Simulation summary

| Formula | Symmetry | Functional | Volume [Å³ per atom] | experiment |
|---|---|---|---|---|
| tetragonal YbFe2P2 | No. 139 | r²SCAN | 13.7 | - |
| hexagonal ScTiAl6 | No. 187 | r²SCAN | 16.3 | - |
| Y12Co5Ag | Immm | r²SCAN | 24.6 | - |
| rhombohedral Sr3ZnRhO6 | No. 167 | r²SCAN | 13.4 | volume = 13.48 Å³/atom (diffraction) |
| C12H18N8O6 | P-1 | r²SCAN+rVV10 | 8.6 | volume = 9.40 Å³/atom (294 K, diffraction) |
| cubic Rb2HgPdF6 | No. 225 | r²SCAN | 17.3 | - |
| Sr3TeO4Br2 | Amm2 | r²SCAN | 21.4 | - |
| Pd7InS2 | I4/mmm | r²SCAN | 15.9 | - |
| rhombohedral TiMn4Co10Ga5 | No. 166 | r²SCAN | 11.7 | - |
| monoclinic SmNi2B2 | No. 15 | r²SCAN | 12.4 | - |
| orthorhombic Ba2InO | No. 63 | r²SCAN+rVV10 | 28.7 | - |
| Ni7Au | Fm-3m | r²SCAN | 11.5 | - |
| orthorhombic C2H6Cd3I6N2O2 | No. 58 | r²SCAN+rVV10 | 21.7 | - |
| tetragonal CoRh2Ir9 | No. 123 | r²SCAN | 13.9 | - |
| YScIn | P63/mmc | r²SCAN | 25.8 | - |
| monoclinic Rb6SeI2Cl2 | No. 12 | r²SCAN+rVV10 | 46.5 | - |
| tetragonal Ni7AlAs2 | No. 139 | r²SCAN | 12.3 | - |
| tetragonal Mg2Pt9Au | No. 123 | r²SCAN | 15.4 | - |
| La2Au4InSn3 | P-4m2 | r²SCAN | 24.3 | - |
| tetragonal CaLa4Te5 | No. 87 | r²SCAN+rVV10 | 33.3 | - |
| orthorhombic PdZn4 | No. 65 | r²SCAN | 14.2 | - |
| monoclinic Rb3HTe2O8 | No. 12 | r²SCAN | 18.9 | - |
| rhombohedral SrMg2Zn9 | No. 166 | r²SCAN | 17.0 | - |
| Fr2KAt3 | P-3m1 | r²SCAN+rVV10 | 57.1 | - |